Calculations on PtTiSi [#189] with LAK yield a volume per atom of 15 Å3/atom.
Calculations on Ga4Ca2Ba [#71] with vdW-DF2 yield a volume per atom of 30 Å3/atom.
With HSE06, we obtain for W2ZrTaC4 [#10] a volume per atom of 11 Å3/atom.
Calculations on LaNiRhSn2 [P4/nmm] with PBEsol yield a volume per atom of 20 Å3/atom.
With r2SCAN+rVV10, we obtain for AgMn2Hf3 [#123] (pressure: 15 GPa) a volume per atom of 15 Å3/atom.
Calculations on TaCoNi2 [Amm2] with r2SCAN yield a volume per atom of 12 Å3/atom.
With r2SCAN, we obtain for AlZnIr2 [#123] a volume per atom of 14 Å3/atom.
With PBEsol, we obtain for Co4RuZr [#216] ((001) biaxial strain, ε = -1%) a volume per atom of 12 Å3/atom.
Calculations on GeSe2 [I-42d] (at 6 GPa) with PBEsol yield a volume per atom of 22 Å3/atom.
With WC, we obtain for SnZnNa2Se4 [#121] (pressure: 2 GPa) a volume per atom of 22 Å3/atom.
Calculations on Pt2Al [Pmma] (+1.5% biaxial strain in the (001) plane) with PBEsol yield a volume per atom of 15 Å3/atom.
With PET-OMAD-S+D3(BJ) (machine-learned potential), we obtain for C11H20N2O3 [P1] (at 4 GPa) a volume per atom of 7 Å3/atom. When C11H20N2O3 (P1) at ambient pressure is measured, the volume is 8.64 Å³/atom (298 K, diffraction).
With PET-OMat-S (machine-learned potential), we obtain for Pt5Co3 [#123] a volume per atom of 14 Å3/atom.
With PBEsol, we obtain for Cu6Ni [#166] a volume per atom of 11 Å3/atom.
With r2SCAN+SOC, we obtain for ordered Cu4Sn0.5Ge0.5 [#89] (+0.5% axial strain in the [110] direction) a volume per atom of 14 Å3/atom.
Calculations on Lu2Sr2O5 [#123] with WC yield a volume per atom of 16 Å3/atom.
Calculations on HgSr2Ge [#225] with PET-OMAD-S (machine-learned potential) yield a volume per atom of 29 Å3/atom.
With r2SCAN, we obtain for NiIr2Se4 [C2/m] (-0.8% uniaxial strain along [001]) a volume per atom of 18 Å3/atom.
With PBEsol, we obtain for Al3PtNi2 [#156] ((10-10) biaxial strain, ε = -1%) a volume per atom of 13 Å3/atom.
Calculations on ZrSe2 [#166] with LDA yield a volume per atom of 25 Å3/atom.
Calculations on Ag2SrS2 [#15] with r2SCAN yield a volume per atom of 23 Å3/atom.
Calculations on Mg4SiGeO8 [#216] with PET-OMAD-S (machine-learned potential) yield a volume per atom of 10 Å3/atom.
With HSE06+D3, we obtain for C6H18Si2Se [#15] a volume per atom of 10 Å3/atom.
Calculations on Zn4Se2STe [#121] with Stillinger-Weber (force field) yield a volume per atom of 24 Å3/atom.